ZrTiO4 (I-4m2) was studied in HSE06, where its calculated band gap equals 3.8 eV. Experiment gives ZrTiO4 (alloy, Pbcn) a band gap of 3.65 eV (diffuse reflectance at room temperature). Within LAK, the (001) surface of TiO2(B) (C2/m) (12.7 Å film) is found to have a calculated band gap of 3.0 eV. Experiment gives TiO2 (TiO2 (B), C2/m) a band gap of 3.0 eV (n-type). Within LDA, the (10-10) face of hexagonal Pt2Si (5.6 Å film) is found to have a calculated band gap of 0.0 eV. The (110) face of cubic BP (9.6 Å film) was studied in HSE06, where its calculated band gap equals 1.3 eV. Experimentally, bulk BP (F-43m) has a band gap of 2.2 eV (powder, optical spectroscopy). A 2D sheet of ZnSnBr6 (R3) (3 layers) was studied in PBE+D3(BJ), where its calculated band gap equals 1.9 eV. Within HSE06, the (11-20) surface of AgBiS2 (R-3m) (4.1 Å film) is found to have a calculated band gap of 3.0 eV. In the lab, bulk AgBiS2 (cubic distorted rocksalt, Fm-3m) shows an optical gap of 0.9 eV (bulk). BaPbSr2Sn4O12 (I4/mmm) was studied in HSE06@PBE, where its calculated band gap equals 3.0 eV. Within PBE, the (10-10) face of wurtzite CdTe (P6_3mc) (8.1 Å film) is found to have a calculated band gap of 1.4 eV. When CdTe (P63mc) is measured, the band gap is 1.47 eV (film, UV-Vis absorption). Within PBEsol+D3(BJ), the (11-20) face of ZnSiN2 (R3m) (9.3 Å film) is found to have a calculated band gap of 1.2 eV. Cd7Ag (Fm-3m) was studied in r²SCAN, where its calculated band gap equals 0.0 eV. A 2D sheet of W3S5Te (Cm) (1 layer) was studied in GLLB-SC, where its calculated band gap equals 2.4 eV. Within HSE06, zinc-blende CdS (F-43m) is found to have a calculated band gap of 1.9 eV. As measured, CdS (F-43m) has a band gap of 2.42 eV (sphalerite, 298 K). Sb2SSeTe (R3m) was studied in r2SCAN+D3(BJ), where its calculated band gap equals 0.8 eV. Within HSE06@PBE, Ge2SSe (P2_1/m) is found to have a calculated band gap of 1.5 eV. As measured, Ge2SSe (alloy, Pnma) has a band gap of 1.38 eV (polarised absorption and photoreflectance). Cs2MgZnF6 (Fm-3m) was studied in HSEsol, where its calculated band gap equals 7.6 eV. The (11-20) face of SrCaCu2Sb2 (P-3m1) (6.8 Å film) was studied in PBEsol, where its calculated band gap equals 0.3 eV. The (11-20) face of Ga2Al3Sb4As (R3m) (6.5 Å film) was studied in PBE, where its calculated band gap equals 0.2 eV. The (10-10) face of Cd3Hg3S3TeSe2 (P31m) (12.8 Å film) was studied in PBE, where its calculated band gap equals 0.8 eV. Within r2SCAN+D3(BJ), a 2D sheet of CuSnO2 (P4mm) (3 layers) is found to have a calculated band gap of 0.0 eV. NbSe2 (P6_3/mmc) was studied in r2SCAN+rVV10, where its calculated band gap equals 0.0 eV. Measurements on NbSe2 (P63/mmc) find a band gap of 0 eV (a metal, no gap). A sheet of AuBr (P42/ncm) (1 layer) was studied in HSE06, where its calculated band gap equals 3.0 eV. Within PBEsol+U, SrPbZrTiO6 (P4mm) is found to have a calculated band gap of 2.2 eV. Within HSE06@PBE, a sheet of 1T-HfS2 (P-3m1) (1 layer) is found to have a calculated band gap of 2.1 eV. Experiment gives HfS2 (P-3m1) a band gap of 1.96 eV (n-type). Within r²SCAN, In4BP5 (Cm) is found to have a calculated band gap of 0.5 eV. rock-salt BaS (Fm-3m) was studied in HSE06, where its calculated band gap equals 3.1 eV. As measured, it has a band gap of 3.81 eV (an indirect gap, at an unstated temperature). A 2D sheet of Mo2Te3S (Cm) (1 layer) was studied in LDA, where its calculated band gap equals 1.1 eV. A 2D sheet of CdTeMoO6 (P-42_1m) (2 layers) was studied in HSE06@PBE, where its calculated band gap equals 4.6 eV. In the lab, bulk CdTeMoO6 (tetragonal, P-421m) shows a band gap of 3.59 eV. Within PBE+D3(BJ), a sheet of Hg2PBr (R3m) (3 layers) is found to have a calculated band gap of 0.0 eV. Within PBEsol, VWO5 (Pm) is found to have a calculated band gap of 0.0 eV. Within LDA, cubic GeTe (Fm-3m) (remark: doubtful: the gap is so narrow that the bands may be crossed or inverted) is found to have a calculated band gap of 0.1 eV. When GeTe (amorphous) is measured, the optical gap is 0.52 eV (298 K, photon energy where absorption coefficient is 100 cm-1). Within PBE, Os2P2NCl (Pc) is found to have a calculated band gap of 0.2 eV. Within optB88-vdW, the (110) face of CsCl-type RuSi (Pm-3m) (6.1 Å film) is found to have a calculated band gap of 0.0 eV. Experimentally, bulk RuSi (P213) has a band gap of 0.31 eV (activated resistivity).